Calculated properties

- TaNbN (P3m1): RPBE DOS within ~0.4 eV of EF 0.414 states/eV per atom
- TiCoNiSi6 (P3m1), neutral H interstitial, 36-atom cell: PBE DOS within ~0.4 eV of EF 0.300 states/eV per atom
- Ag (Fm-3m), Ba substituting for Ag, 3.7% Ba: PBEsol (remark: doubtful: the k-mesh, or the interpolation on it, may be too coarse) DOS within ~0.4 eV of EF 0.288 states/eV per atom
- Sn2Mo2S7Se (Pm): vdW-DF-cx DOS within ~0.4 eV of EF 0.355 states/eV per atom
- Fe2TeO6 (P42/mnm): r²SCAN+rVV10 (remark: doubtful: the cell isn't fully relaxed) DOS within ~0.4 eV of EF 0.340 states/eV per atom, electron spin polarization in an energy window around EF 3.58 %, highest spin magnetic moment among all atomic sites 2.979 Bohr magnetons [experiment: ordered moment 4.19 μB (powder, for Fe, 4.2 K, neutron diffraction)]
- Sn₂Si₄C₅Ge (Pm), Al_Sn center (4-fold site), 1/4 substitution: LDA DOS within ~0.4 eV of EF 0.080 states/eV per atom
- Ge3Si3C2 (P3m1): r2SCAN DOS within ~0.4 eV of EF 0.121 states/eV per atom
- tungsten: PBE DOS within ~0.4 eV of EF 0.474 states/eV per atom
- HfVTe₄ (P2/m), Bi_V center, 1/4 substitution: vdW-DF-cx DOS within ~0.4 eV of EF 0.543 states/eV per atom, electron spin polarization in an energy window around EF 51.78 %, total magnetic moment per cell 3.359 Bohr magnetons, highest spin magnetic moment among all atomic sites 1.546 Bohr magnetons
- BaSrSbVO₆ (F4̄3m): r2SCAN (remark: doubtful) DOS within ~0.4 eV of EF 0.339 states/eV per atom, electron spin polarization in an energy window around EF 99.99 %
- Ta2Se (P4/nmm): PBE+D3(BJ) DOS within ~0.4 eV of EF 0.530 states/eV per atom
- Ti₃NiSi₄ (Pm), As_Si center (next to 2 Ni, 3 Si and 4 Ti), doped with 12.5% arsenic: PBE DOS within ~0.4 eV of EF 0.583 states/eV per atom
- CoNiSi₄ (I4₁/amd): rev-vdW-DF2 DOS within ~0.4 eV of EF 0.192 states/eV per atom
- TiV₃Co₂Pd₂Si₄ (Pm): r2SCAN DOS within ~0.4 eV of EF 0.615 states/eV per atom
- HfNbCN (R3m), neutral Oᵢ center, 28-atom supercell: r2SCAN DOS within ~0.4 eV of EF 0.287 states/eV per atom
- Cd4Mg2S3Se3 (P-3m1), Ag substituting for Cd (next to 3 S and 3 Se), 25% Ag: PBE+D3(BJ) (remark: doubtful) DOS within ~0.4 eV of EF 0.301 states/eV per atom
- ordered GaAs₀.₄Sb₀.₆ (R3m): LDA DOS within ~0.4 eV of EF 0.058 states/eV per atom
- Nb4C3Si (P63/mmc), Hf substituting for Nb (3-fold site), 12.5% Hf: vdW-DF2 (remark: doubtful) DOS within ~0.4 eV of EF 0.374 states/eV per atom
- ScTaGa₂As₂ (F222): PBE DOS within ~0.4 eV of EF 0.427 states/eV per atom
- CoNi₂S₄ (I4₁/amd), neutral V_Ni center, 28-atom supercell: r²SCAN+rVV10 DOS within ~0.4 eV of EF 0.558 states/eV per atom
- ZrTiSi₂Ge₂ (P2): PBEsol DOS within ~0.4 eV of EF 0.351 states/eV per atom
- NbW3 (P4/mmm), neutral Nb vacancy, 32-atom cell: PBEsol DOS within ~0.4 eV of EF 0.564 states/eV per atom
- Ti₃PtSi₄ (Pm), Al_Si center (site 2 of 4), doped with 12.5% aluminum: PBEsol DOS within ~0.4 eV of EF 0.578 states/eV per atom
- HfV₂H₄ (I4₁/a): PBE DOS within ~0.4 eV of EF 0.491 states/eV per atom
- Si₄CGe₃ (Amm2), neutral V_Ge center (site 2 of 2), 32-atom supercell: r2SCAN DOS within ~0.4 eV of EF 0.168 states/eV per atom
- WMoGeSi₃ (P4mm): PBE DOS within ~0.4 eV of EF 0.175 states/eV per atom
- GaAl₃N₂As₂ (R3m), S_N center (next to 3 Al and 1 Ga), 1/8 substitution: SCAN DOS within ~0.4 eV of EF 0.108 states/eV per atom
- LuPd3 (Pm-3m), neutral Lu vacancy, 32-atom cell: r2SCAN (remark: doubtful) DOS within ~0.4 eV of EF 0.629 states/eV per atom
- ordered VAs₀.₅P₀.₅ (Amm2): WC DOS within ~0.4 eV of EF 0.688 states/eV per atom
- ordered Hf₀.₄Zr₀.₆N (C2/m), neutral V_N center (next to 6 Hf), 30-atom supercell: r2SCAN DOS within ~0.4 eV of EF 0.332 states/eV per atom
- WMoP₂As₂ (Cm): PBEsol DOS within ~0.4 eV of EF 0.223 states/eV per atom
- AgNiIn₄ (I422): LDA DOS within ~0.4 eV of EF 0.448 states/eV per atom